Computed values

SrRh<sub>6</sub>SbAs<sub>3</sub> [No. 187]
functional: r2SCAN meta-GGA
main component V<sub>zz</sub> of the EFG tensor at Sr: -2.32 ×10²¹ V/m²
η of the EFG at Sr: 0.00
modulus of the strontium nuclear quadrupole coupling e²Qq/h: 17.1 MHz
highest ν<sub>NQR</sub>(Sr): 2.85 MHz
main component V<sub>zz</sub> of the EFG tensor at Sb: -1.92 ×10²¹ V/m²
η of the EFG at Sb: 0.00

Ni<sub>2</sub>MnIn [No. 139]
functional: r2SCAN meta-GGA
site-projected magnetic moment of Ni: 0.58 μ_B
site-projected magnetic moment of Mn: 3.84 μ_B
site-projected magnetic moment of In: -0.03 μ_B
measured: Ni2MnIn (Fm-3m): ordered moment 0.34 μB (for Ni, 15 K, XMCD), ordered moment 3.7 μB (for Mn, 15 K, XMCD)

Ti<sub>4</sub>V<sub>3</sub>Cr<sub>5</sub> [No. 38]
functional: r2SCAN meta-GGA
g(E<sub>F</sub>): 1.00 per eV per atom

Ti<sub>4</sub>SnP<sub>2</sub>S [No. 187]
functional: r2SCAN meta-GGA
average atomic basin volume of titanium from Bader analysis: 10.3 Å3
average atomic basin volume of tin from Bader analysis: 28.7 Å3
average atomic basin volume of phosphorus from Bader analysis: 21.2 Å3
average atomic basin volume of sulfur from Bader analysis: 21.6 Å3

CaPdO3 [Cmcm]
functional: r2SCAN meta-GGA
energy offset between the first and second valence bands: 0.25 eV

hexagonal LaBr3 [P63/m]
functional: r²SCAN+rVV10
electron density-of-states effective mass: 23 m0
conduction-band effective DOS at room temperature: 2.8e+21 cm⁻³
energy of the next conduction band above the lowest one: 0.00 eV
m<sub>h</sub>: 2.1 m0
hole DOS effective mass: 4.6 m0
effective density of states at the valence band edge at room temperature: 2.4e+20 cm⁻³

Ce5N4F [C2/m]
functional: HSE06 hybrid DFT
calculated E<sub>gap</sub>: 0.00 eV

AgInBr<sub>5</sub> [No. 15]
functional: r²SCAN+rVV10
DOS-weighted average of E − E<sub>F</sub> over occupied Br 4p states: -2.02 eV

NiSnOS [No. 2]
functional: r2SCAN meta-GGA
NN Ni–O separation: 1.98 Å
NN Sn–O separation: 2.05 Å
NN Ni–S separation: 2.31 Å

Mg<sub>2</sub>Pd<sub>4</sub>Cu<sub>2</sub>B [No. 139]
functional: r2SCAN meta-GGA
optical dielectric constant (real part, 633 nm): -7.4
Im(ε) at 633 nm: 20

C20H28AuS6 [P-1]
functional: r²SCAN+rVV10
DOS-weighted average of E − E<sub>F</sub> over occupied S 3p states: -4.13 eV

C6H8Mn3O10P2 [P21/c]
functional: r²SCAN+rVV10
electron density-of-states effective mass: 0.91 m0
conduction-band effective DOS at room temperature: 2.2e+19 cm⁻³
energy of the next same-spin conduction band above the lowest conduction band: 0.54 eV
E<sub>CBM</sub>(opposite spin) − E<sub>CBM</sub>: 0.11 eV
m<sub>h</sub>: 3.9 m0
hole DOS effective mass: 5.9 m0

Rb<sub>2</sub>LiHgBr<sub>5</sub> [No. 36]
functional: r²SCAN+rVV10
V/N: 31.9 Å3/atom

SmCuIn [No. 189]
functional: r2SCAN meta-GGA
volume-normalised absorption cross-section of a small spherical particle in water over 400–700 nm: 15 μm²/μm³
volume-normalised absorption cross-section of a small spherical particle in water over 700–1350 nm: 5.3 μm²/μm³

HfFeH<sub>3</sub> [No. 63]
functional: r2SCAN meta-GGA
atomisation energy per atom including spin-orbit effects: 3.85 eV/atom

Ta<sub>2</sub>NiGe [No. 2]
functional: r2SCAN meta-GGA
stiffness matrix element C<sub>44</sub>: 104 GPa
stiffness matrix element C<sub>55</sub>: 90.3 GPa
stiffness matrix element C<sub>66</sub>: 46.3 GPa
stiffness matrix element C<sub>14</sub>: -4.3 GPa
stiffness matrix element C<sub>15</sub>: 4.0 GPa
stiffness matrix element C<sub>16</sub>: -3.9 GPa

V<sub>14</sub>MoAl [No. 123]
functional: r2SCAN meta-GGA
average atomic basin volume of vanadium from Bader analysis: 13.0 Å3
average atomic basin volume of molybdenum from Bader analysis: 18.8 Å3
average atomic basin volume of aluminum from Bader analysis: 15.4 Å3

LaIrIn<sub>5</sub> [No. 123]
functional: r2SCAN meta-GGA
g(E<sub>F</sub>): 0.33 per eV per atom

Y<sub>3</sub>Mg<sub>7</sub>Pt<sub>4</sub> [No. 12]
functional: r2SCAN meta-GGA
spectral extent of optical hyperbolicity: 0.00 eV
average imaginary part of the interband relative permittivity (800–2500 nm): 43

TiCoRhIr [No. 47]
functional: r2SCAN meta-GGA
fractional change in magnetic moment per fractional change in volume: 1.72
B: 235 GPa

ordered Mg<sub>0.5</sub>Zn<sub>0.5</sub>Au [No. 225]
functional: r2SCAN meta-GGA
average atomic basin volume of magnesium from Bader analysis: 5.4 Å3
average atomic basin volume of gold from Bader analysis: 23.9 Å3
average atomic basin volume of zinc from Bader analysis: 12.4 Å3

BaCaSn [No. 189]
functional: r2SCAN meta-GGA
modulus of the calcium nuclear quadrupole coupling e²Qq/h: 1.28 MHz
highest ν<sub>NQR</sub>(Ca): 0.274 MHz

NaP<sub>7</sub> [No. 142]
functional: r2SCAN meta-GGA
nearest-neighbour spacing d(P–P): 2.20 Å
NN Na–P separation: 2.98 Å

Sr<sub>2</sub>Zn<sub>2</sub>GeSi [No. 187]
functional: r2SCAN meta-GGA
K<sub>0</sub>: 53 GPa

C₁₀H₁₈Cl₃EuN₂O₅ [P1̄]
functional: r²SCAN+rVV10 shifted to the HSE06 gap
RI at 589 nm (vibration direction 25° from a): 1.69
589 nm index of refraction with vibration direction nearly normal to (001): 1.82
real part of the refractive index at 589 nm with the electric field 10° off the b axis: 1.89

VMnNi<sub>4</sub> [No. 12]
functional: r2SCAN meta-GGA
shear modulus of elasticity: 87.4 GPa
Young's modulus E: 226 GPa
Poisson coefficient: 0.29
calculated density: 8.39 g/cm3
B: 181 GPa
Ranganathan–Ostoja-Starzewski anisotropy index: 1.7

NaAcO<sub>2</sub> [No. 141]
functional: r²SCAN shifted to the HSE06 gap
ordinary index n<sub>o</sub> at 589 nm (E ⊥ c): 1.86
refractive index along the c axis at 589 nm: 1.90

LiAc2TcO6 [P21/c]
functional: r2SCAN meta-GGA
electron density-of-states effective mass: 4.9 m0
conduction-band effective DOS at room temperature: 2.7e+20 cm⁻³
energy of the next same-spin conduction band above the lowest conduction band: 0.03 eV
m<sub>h</sub>: 7.6 m0
hole DOS effective mass: 7.1 m0
effective density of states at the valence band edge at room temperature: 4.8e+20 cm⁻³

NiP3O9 [P-1]
functional: r²SCAN+U
electron density-of-states effective mass: 16 m0
conduction-band effective DOS at room temperature: 1.6e+21 cm⁻³
energy of the next same-spin conduction band above the lowest conduction band: 0.17 eV
m<sub>h</sub>: 27 m0
hole DOS effective mass: 15 m0
effective density of states at the valence band edge at room temperature: 1.4e+21 cm⁻³

Al<sub>2</sub>SiSe [No. 122]
functional: GW (G0W0@r²SCAN)
calculated minimum direct energy gap: 2.25 eV
renormalisation factor Z at the valence-band maximum: 0.76
Z factor at the conduction band edge: 0.79
calculated electronic band gap E<sub>g</sub> with SOC included: 2.05 eV
calculated minimum direct band gap with spin-orbit coupling: 2.20 eV

CoFeV4O12 [P1]
functional: r²SCAN+U
3d-projected electron count per Co site in the occupied bands: 7.1
Co 3d-band center vs. VBM (occupied states): -3.60 eV
3d-projected electron count per Fe site in the occupied bands: 6.1
Fe 3d-band center vs. VBM (occupied states): -3.57 eV
3d-projected electron count per V site in the occupied bands: 2.9
V 3d-band center vs. VBM (occupied states): -5.07 eV

Mg<sub>8</sub>Au<sub>3</sub>Bi<sub>2</sub> [No. 65]
functional: r2SCAN meta-GGA
5d-projected electron count per Au site in the occupied bands: 9.8
DOS-weighted average of E − E<sub>F</sub> over occupied Au 5d states: -5.20 eV
6s-projected electron count per Bi site in the occupied bands: 1.9
DOS-weighted average of E − E<sub>F</sub> over occupied Bi 6s states: -11.28 eV
6p-projected electron count per Bi site in the occupied bands: 4.9
DOS-weighted average of E − E<sub>F</sub> over occupied Bi 6p states: -2.66 eV